r2SCANh gives NaMnRuF<sub>6</sub> (sodium manganese ruthenium fluoride) (space group P4<sub>2</sub>nm) a calculated band gap of 2.17 eV. GW (G0W0 from r2SCAN) predicts that (H3O)2KV3(HF)6F18 (space group R-3) (start: r²SCAN) has a calculated band gap of 7.51 eV. r2SCAN gives orthorhombic SrCuO<sub>2</sub> a calculated band gap of 1.12 eV. Experimentally, it has an optical gap of 1.42 eV (roughly, for light polarised along the Cu–O chains, at 300 K, by optical absorption and photoreflectance, on a single crystal). r2SCAN+rVV10 gives IrWO<sub>5</sub> (iridium tungsten oxide) (space group Cc) a calculated band gap of 0.00 eV. r2SCAN predicts that Cu<sub>5</sub>MoO<sub>4</sub> (copper molybdenum oxide) (space group P4/mmm) has a calculated band gap of 0.00 eV. HSE06 predicts that alpha-MnMoO<sub>4</sub> (space group C2/m) has a calculated band gap of 3.34 eV. r2SCAN+rVV10 predicts that SnTeS<sub>4</sub> (space group P2/c) has a calculated band gap of 0.96 eV. r2SCAN+rVV10 gives Bi<sub>2</sub>VTe<sub>5</sub> (bismuth vanadium telluride) (space group P4/mmm) a calculated band gap of 0.00 eV. r2SCAN predicts that Cu<sub>2</sub>Zn<sub>2</sub>O<sub>3</sub> (copper zinc oxide) (space group Pca2<sub>1</sub>) has a calculated band gap of 0.00 eV. HSE06 gives ZrBr<sub>4</sub> (zirconium bromide) (space group P2/c) a calculated band gap of 3.78 eV. HSE06 predicts that Cs<sub>26</sub>B<sub>2</sub>P<sub>6</sub>Te<sub>7</sub> (space group P-3) has a calculated band gap of 0.99 eV. r2SCAN predicts that ZnAl<sub>2</sub>GeN<sub>4</sub> (space group Pmn2<sub>1</sub>) has a calculated band gap of 3.54 eV. HSE06 predicts that PO (space group P-3m1) has a calculated band gap of 1.39 eV. HSE06 predicts that orthorhombic LaInO3 (space group Pnma) has a calculated band gap of 4.34 eV. r2SCAN gives Sr<sub>4</sub>Y<sub>4</sub>(P<sub>2</sub>Se<sub>6</sub>)Se<sub>8</sub> (space group P-1) a calculated band gap of 2.14 eV. r2SCAN predicts that Ag5Al (space group Cmmm) (no spin) has a calculated band gap of 0.00 eV. HSE06 gives BaTi(BO<sub>3</sub>)<sub>2</sub> (space group P-31c) a calculated band gap of 4.20 eV. revTPSS predicts that the Sc-Pd-Au-Ga compound ScPdAuGa (space group F-43m) has a calculated band gap of 0.00 eV. r2SCAN+rVV10 gives Co<sub>2</sub>BPSe<sub>6</sub> (space group P2<sub>1</sub>/c) a calculated band gap of 0.88 eV. HSE06 gives AlSiSe<sub>3</sub> (space group P-31m) a calculated band gap of 2.52 eV. HSE06 gives Cr<sub>2</sub>SeSI<sub>2</sub> (space group P2<sub>1</sub>/m) a calculated band gap of 1.08 eV. HSE06 gives Mo<sub>5</sub>O<sub>14</sub>Cl<sub>2</sub> (space group P2<sub>1</sub>) a calculated band gap of 2.88 eV. r2SCAN gives Mn<sub>3</sub>Ni<sub>2</sub>Si (manganese nickel silicide) (space group Fd-3m) a calculated band gap of 0.00 eV. HSE06 gives SbS2F6 (space group C2) a calculated band gap of 3.41 eV.